Simulation summary

tetragonal BaSnO2S (P4/mmm), pressure: 1.5 GPa / DFT-PBEsol / volume per atom 17.6 Å3/atom
beta-NaFeO2-type zinc germanium dinitride, (001) biaxial strain, ε∥ = +2%, ε⊥ = 0 / HSE06@PBE / theoretical E_gap 2.74 eV [experiment: unstrained ZnGeN2 (orthorhombic, Pna21): band gap 3.3 eV (direct)]
orthorhombic Rh5Ga2As (Pbam), (100) plane strained biaxially by +1.5% / DFT-PBEsol / a-axis lattice constant 5.291 Å / unit-cell edge length b 10.28 Å / unit cell dimension c 4.084 Å / mass density 10.89 g cm⁻³ / mean nearest-neighbor separation 2.470 Å / min. Ga–1NN distance 2.467 Å
hexagonal AlV (P-6m2), (0001) plane strained biaxially by +1.5% / DFT-r2SCAN / density of electronic states g(E) within roughly 0.2 eV on either side of the Fermi level 0.568 states/eV per atom
wurtzite magnesium telluride (P63mc), (11-20) biaxial strain, ε∥ = +2.4%, ε⊥ = 0 / DFT-PBE / total (electronic + ionic) dielectric constant 8.4 [experiment: unstrained MgTe (β, wurtzite, P63mc): static permittivity 6.1]
trigonal B3As2Sb (P3m1), -1.6% strain applied along the [0001] axis / MS2 / theoretical minimum direct band gap 1.908 eV
tetragonal SmHfSi (I4/mmm) / DFT-PBE / a-axis lattice constant 4.213 Å / unit cell dimension c 16.15 Å / mass density 8.274 g cm⁻³ / mean nearest-neighbor separation 2.939 Å / min. Si–1NN distance 2.838 Å / longest Si–neighbour distance in the first coordination sphere 3.279 Å
hexagonal LaCu2 (P6/mmm) / revPBE+D3(BJ) / volume per atom 19.7 Å3/atom [experiment: volume 20.76 Å³/atom (diffraction)]